Task: estimate the PBE+D3(BJ) result for YOBiS2 (space group P4/nmm) (remark: without LO-TO splitting).
Answer: highest phonon wavenumber at q = 0 (without LO–TO splitting) 516 cm-1

Q: What does DFT (PBEsol) give for HfN6Zr5 (space group C2/m, No. 12) (biaxially strained by +2% in the (100) plane)?
A: The lattice parameter along the a axis is 17.04 Å, the cell length b is 3.174 Å, the unit-cell parameter c is 5.671 Å, the density is 8.256 g/cm^3, the average nearest-neighbor distance is 2.266 Å and the minimum first-shell coordination distance d_min of Zr is 2.271 Å.

In the lab, unstrained CaTe (Fm-3m) shows a volume of 31.93 Å³/atom (diffraction).
Task: estimate the WC result for rock-salt CaTe (space group Fm-3m) (-2% uniaxial strain along [001]).
Answer: V/N 30.7 Å³ per atom

Q: What does DFT (PBEsol) give for TiSe2O6 (space group P21/c) (+1.5% biaxial strain in the (100) plane)?
A: The theoretical min. direct gap is 2.496 eV.

Experimentally, YH2 (Fm-3m) has a Debye temperature of 537 K.
Task: estimate the PET-MAD-S 1.6 (machine-learned potential) result for delta-yttrium dihydride.
Answer: longitudinal sound velocity vl (polycrystalline) 5.607 km s⁻¹, vt (polycrystal) 3.329 km s⁻¹ and elastic Debye temperature θD 481.9 K

Task: estimate the r2SCAN meta-GGA result for B3N2P (space group P3m1).
Answer: electronic density of states near the Fermi level (within about 0.4 eV) 0.051 states/eV per atom

Q: What does DFT (PBEsol) give for MoN2W (space group Pmm2, No. 25)?
A: The electronic density of states near the Fermi level (within about 0.2 eV) is 0.504 states/eV per atom and the mean carrier speed at the Fermi energy is 5.660 10⁵ m/s.

Q: What does MACE-MPA-0 (machine-learned potential) give for CGaGeV (space group P3m1, No. 156)?
A: The compression modulus is 80 GPa.

Q: What does DFT-LDA give for InSbSe2Te (space group R3m, No. 160)?
A: The compression modulus is 40 GPa.

Q: What does DFT-LDA give for O4RuV (space group Cmmm, No. 65)?
A: The density is 6.215 g/cm^3, the average nearest-neighbor distance is 1.882 Å, the lattice parameter along the a axis is 6.455 Å, the cell length b is 6.554 Å, the unit-cell parameter c is 2.729 Å and the mean V-site bond distance (CN = 6) is 1.873 Å.

Task: estimate the DFT (PBEsol) result for hexagonal lanthanum chloride (space group P6_3/m, No. 176).
Answer: V/N 26.0 Å³ per atom

Task: estimate the PBE0 result for Ge2SiSn (space group Cm, No. 8).
Answer: theoretical min. direct gap 1.311 eV

Task: estimate the DFT (PBE) result for PtAs2 (platinum diarsenide) (space group Pa-3, No. 205) (remark: doubtful: the gap is so narrow that the bands may be crossed or inverted).
Answer: theoretical min. direct gap 0.790 eV

Measurements on GaN (P63mc) find a formation enthalpy of -160 kJ/mol (298 K, thermochemical tables).
Task: estimate the rev-vdW-DF2 result for GaN (gallium nitride) (space group P6_3/mmc, No. 194).
Answer: formation energy from the elements -0.15 eV/atom

Experimentally, TaC (Fm-3m) has a volume of 11.04 Å³/atom (diffraction).
Task: estimate the DFT-LDA result for rock-salt tantalum carbide (space group Fm-3m, No. 225).
Answer: V/N 10.7 Å³ per atom

Q: What does DFT-LDA give for SnSiO4 (space group Cmmm)?
A: The lowest Γ-point phonon frequency excluding acoustic modes (imaginary reported as negative) is 135.8 cm-1, the average electronic part of the relative permittivity is 4.033 and the n_avg (long-wavelength limit, mean over directions) is 2.008.

Task: estimate the DFT (PBE) result for AlAsInP (space group Pm, No. 6) (remark: doubtful: it includes the strain energy of another functional's geometry).
Answer: formation energy from the elements -0.38 eV/atom

Q: What does HSE06@PBE give for Au3O2Rb (space group P-3m1, No. 164)?
A: The theoretical min. direct gap is 2.811 eV.

Q: What does PET-OMat-S (machine-learned potential) give for ScSe2Tl (space group R-3m, No. 166) (under uniaxial strain of -1.2% in the [0001] direction)?
A: The lowest Γ-point phonon frequency excluding acoustic modes (imaginary reported as negative) is 45.55 cm-1.

Q: What does DFT (PBEsol) give for Al3As2Sb (space group Cm, No. 8) (under biaxial strain of +3% in the (001) plane, other dimensions fixed)?
A: The electron effective mass is 0.08 m_e.

Experimentally, BaSrTi2O6 (alloy, Pm-3m) has a smallest direct gap of 3.96 eV (film, optical transmittance).
Q: What does DFT (PBEsol) give for BaSrTi2O6 (BST50) (space group Fm-3m, No. 225) (+1.6% uniaxial deformation along [001], cell otherwise fixed)?
A: The theoretical min. direct gap is 1.649 eV.

Q: What does RPBE give for CuInO2 (copper indium oxide) (space group P3m1, No. 156) (with the lattice vectors of CuGaO2)?
A: The electronic density of states near the Fermi level (within about 0.2 eV) is 0.435 states/eV per atom and the mean carrier speed at the Fermi energy is 2.132 10⁵ m/s.

Q: What does r2SCAN meta-GGA give for RbNiSO4 (space group P21)?
A: The maximum spin magnetic moment on a single atom is 0.990 Bohr magnetons.

Q: What does DFT (PBE) give for AgBiBrNi (space group R3m, No. 160) (external pressure of 4.5 GPa)?
A: The V/N is 21.8 Å³ per atom.

Task: estimate the Tersoff (force field) result for SiGe7 (space group Cm) (+2% biaxial strain in the (010) plane, other dimensions held).
Answer: elastic strain energy 10.43 meV per atom and average in-plane stress (tensile positive) 3.585 GPa

Task: estimate the r2SCAN+rVV10 result for Sn4S6TeSe (space group Pm) (remark: doubtful: it includes the strain energy of another functional's geometry).
Answer: formation energy from the elements -0.49 eV/atom

Measurements on unstrained InAs (F-43m) find a highest zone-centre phonon of 216.3 cm⁻¹ (Raman line scan).
Q: What does PET-OMAD-S (machine-learned potential) give for InAs (indium arsenide) (space group P6_3mc, No. 186) (with the lattice vectors of InSb) (remark: without LO-TO splitting)?
A: The highest phonon wavenumber at q = 0 (without LO–TO splitting) is 161 cm-1.

Measurements on unstrained ScAlO3 (Pnma) find a volume of 9.30 Å³/atom (293 K, diffraction).
Q: What does MACE-MPA-0+D3(BJ) (machine-learned potential) give for ScAlO3 (scandium aluminate) (space group R3c, No. 161) (under uniaxial strain of +1% in the [1-100] direction)?
A: The V/N is 9.8 Å³ per atom.

Q: What does DFT-LDA give for ZrTe2 (zirconium ditelluride) (space group P-3m1, No. 164)?
A: The electronic density of states near the Fermi level (within about 0.2 eV) is 0.344 states/eV per atom and the mean carrier speed at the Fermi energy is 5.354 10⁵ m/s.

Q: What does BLYP give for Bi2O6Sr (space group P-31m, No. 162) (under uniaxial strain of -3% in the [0001] direction)?
A: The elastic strain energy is 3.005 meV per atom and the uniaxial stress (+ tensile, − compressive) is -1.758 GPa.

Q: What does HSE06@PBE give for CsLiO6Ta2 (space group P4/mmm, No. 123)?
A: The theoretical E_gap is 3.71 eV.

Q: What does WC give for collapsed tetragonal Ca122 (biaxially strained by -2.4% in the (110) plane)?
A: The theoretical E_gap is 0.00 eV.